First-principles data

NbWMo2S8 [#25] (under an applied pressure of 6 GPa) was studied in PBE+D3(BJ) (remark: doubtful), where its density of states within about 0.4 eV of the Fermi level equals 0.234 states/eV per atom.

CuAu [#221] (with the lattice vectors of CuZn) was studied in r2SCAN+rVV10, where its density of states within about 0.2 eV of the Fermi level equals 0.249 states/eV per atom and its mean Fermi velocity equals 13.93 10⁵ m/s.

Within PBEsol, tetragonal HfO2 (under biaxial strain of +1% in the (001) plane) (remark: without LO-TO splitting) is found to have a highest zone-center phonon of 657 cm⁻¹. In experiments on unstrained HfO2 (P21/c), the highest zone-centre phonon is 773 cm⁻¹ (Raman scattering).

Ga3PAs2 [#186] was studied in LAK, where its hole mass (harmonic mean over directions) equals 0.222 m_e.

TaMo3S8 [#25] (-0.8% uniaxial strain parallel to [001]) was studied in r2SCAN+D3(BJ), where its lattice constant a equals 3.220 Å, its lattice constant b equals 12.21 Å, its lattice constant c equals 5.525 Å, its density equals 5.543 g/cm³, its mean distance to the nearest neighbour equals 2.407 Å and its shortest distance from Ta to its first shell of neighbours equals 2.430 Å.

SnGe [Pmma] was studied in r2SCAN, where its volume equals 28.9 Å³ per atom.

LiInO2 [#166] was studied in MACE-MPA-0 (machine-learned potential), where its elastic constant C44 equals 29.48 GPa, its Poisson's ratio (Hill average) equals 0.302, its longitudinal speed of sound in a polycrystal equals 5.172 km/s, its transverse speed of sound in a polycrystal equals 2.752 km/s and its elastic Debye temperature equals 407.9 K.

Cs2AuTiF6 [Fm-3m] (at 3 GPa) was studied in PET-OMat-S (machine-learned potential), where its volume equals 19.7 Å³ per atom.

Within RPBE, MgGeN2 [#156] (under biaxial strain of +2% in the (0001) plane) is found to have an energy relative to the unstrained cell of 7.924 meV/atom and a mean in-plane stress, positive in tension of 4.842 GPa.

Within optB88-vdW, SnZn4SSe4 [#12] is found to have a volume of 21.2 Å³ per atom.

TaNbS3Se [P3m1] was studied in rev-vdW-DF2, where its density of states within about 0.2 eV of the Fermi level equals 0.865 states/eV per atom.

beta′-AgZn [Pm-3m] was studied in WC, where its density of states within about 0.2 eV of the Fermi level equals 0.236 states/eV per atom and its mean Fermi velocity equals 15.13 10⁵ m/s.